## SnSe₂ (R3̄m)
HSE06+D3 results
calculated lowest direct bandgap: 1.08 eV
D_calc: 6.07 g/cm^3
energy relative to competing phases: 10 meV/atom
expt.: SnSe2 (CdI2 type (C6), P-3m1): smallest direct gap = 1.62 eV (direct transition, optical absorption); SnSe2 (trigonal, P-3m1): density = 6.01 g/cm³

## AgAu₃O₆ (P1)
HSE06 results
calculated lowest direct bandgap: 2.18 eV
calculated electronic band gap E_g with SOC included: 1.80 eV

## Y₄N₂S₃ (P3̄m1)
HSE06 results
calculated lowest direct bandgap: 2.66 eV

## BaCa3Zr4O12 (R3)
r2SCAN results
calculated lowest direct bandgap: 4.60 eV

## MgGeN₂ (I4̄2d)
HSE06 results
calculated lowest direct bandgap: 4.00 eV
D_calc: 4.44 g/cm^3
energy relative to competing phases: 29 meV/atom
expt.: MgGeN2 (Pna21): band gap = 4.28 eV (film, optical transmittance), density = 4.41 g/cm³ (X-ray density, X-ray powder diffraction)

## SrSeO₃ (P2₁/m)
HSE06 results
calculated lowest direct bandgap: 5.11 eV

## NbHSe2 (R3m)
HSE06 results
calculated lowest direct bandgap: 2.51 eV

## Na2AuP (Cmcm)
HSE06 results
calculated lowest direct bandgap: 0.81 eV
D_calc: 5.25 g/cm^3
energy relative to competing phases: 7 meV/atom

## SbOF (Pbcm)
HSE06 results
calculated lowest direct bandgap: 4.70 eV

## defect chalcopyrite HgGa₂S₄ (I4̄)
HSE06 results
calculated lowest direct bandgap: 2.65 eV
D_calc: 4.81 g/cm^3
energy relative to competing phases: -36 meV/atom
expt.: smallest direct gap = 2.85 eV (single crystal, 300 K, approximate, onset of direct transitions, Schottky barrier photosensitivity spectrum), density = 5 g/cm³ (defect chalcopyrite)

## TeCl₂ (C2)
HSE06 results
calculated lowest direct bandgap: 0.90 eV

## Ge₂SiO₆ (P312)
HSE06 results
calculated lowest direct bandgap: 4.12 eV

## Hg2HfCl6 (P-1)
rev-vdW-DF2 results
calculated lowest direct bandgap: 2.05 eV

## SbOCl (P2₁/m)
HSE06 results
calculated lowest direct bandgap: 3.13 eV

## KNa₂Cu₃As₂ (R3̄m)
r2SCAN results
calculated lowest direct bandgap: 0.67 eV

## CsSrAs (P4/nmm)
HSE06 results
calculated lowest direct bandgap: 1.87 eV

## Nd4Ti3O12 (R-3)
PBEsol results
remark: 4f levels left out
calculated lowest direct bandgap: 2.99 eV

## CaMg₂GaN₃ (P6₃/mmc)
HSE06 results
calculated lowest direct bandgap: 1.14 eV

## Ca3SnGe2Te6 (Pm)
HSE06 results
calculated lowest direct bandgap: 1.11 eV

## HgTaO₃ (C2/m)
HSE06 results
calculated lowest direct bandgap: 4.15 eV
D_calc: 7.86 g/cm^3
energy relative to competing phases: -23 meV/atom

## Cs₂NaBi (P6₃/mmc)
HSE06 results
calculated lowest direct bandgap: 0.61 eV

## PbBeGeO₄ (I4̄)
HSE06 results
calculated lowest direct bandgap: 5.03 eV
D_calc: 6.16 g/cm^3

## AlAsO₄ (I4̄)
HSE06 results
calculated lowest direct bandgap: 6.69 eV

## SbAsO₄ (Pnma)
HSE06 results
calculated lowest direct bandgap: 4.76 eV
calculated electronic band gap E_g with SOC included: 4.59 eV
D_calc: 4.36 g/cm^3
energy relative to competing phases: 19 meV/atom